Task: estimate the PBEsol result for ZrTa2C3 in P-3m1.
Answer: resistivity from phonons at 300 K (in the basal plane) 17.62 μΩ cm, resistivity from phonons at 300 K (along c) 16.26 μΩ cm, electron-phonon coupling constant λ 0.582 and electrons' mean free path at 300 K 6.063 nm

Q: What does r²SCAN give for Mo (under uniaxial strain of +3% in the [111] direction, other dimensions fixed)?
A: The resistivity from phonons at 300 K (in the basal plane) is 6.098 μΩ cm, the resistivity from phonons at 300 K (along c) is 6.110 μΩ cm, the electron-phonon coupling constant λ is 0.440 and the electrons' mean free path at 300 K is 12.28 nm.
In the lab, unstrained Mo (Im-3m) shows a resistivity of 5.2 μΩ cm (bulk) and an electron–phonon coupling constant of 0.41 (by McMillan's formula, inverted McMillan formula from Tc and the Debye temperature). In the lab, unstrained Mo (bcc, Im-3m) shows a resistivity of 5 μΩ cm (298 K).

Q: What does PBEsol give for Rb in Im-3m (+0.8% biaxial strain in the (111) plane)?
A: The resistivity from phonons at 300 K (in the basal plane) is 14.89 μΩ cm, the resistivity from phonons at 300 K (along c) is 14.31 μΩ cm, the electron-phonon coupling constant λ is 0.175 and the electrons' mean free path at 300 K is 17.92 nm.
Measurements on unstrained Rb (Im-3m) find a resistivity of 12.5 μΩ cm (DC). Measurements on unstrained Rb (bcc, Im-3m) find a resistivity of 12.5 μΩ cm (293 K).

Task: estimate the PBEsol result for KAu₂ in P6/mmm.
Answer: resistivity from phonons at 300 K (in the basal plane) 8.423 μΩ cm, resistivity from phonons at 300 K (along c) 120.4 μΩ cm, electron-phonon coupling constant λ 0.269 and electrons' mean free path at 300 K 18.20 nm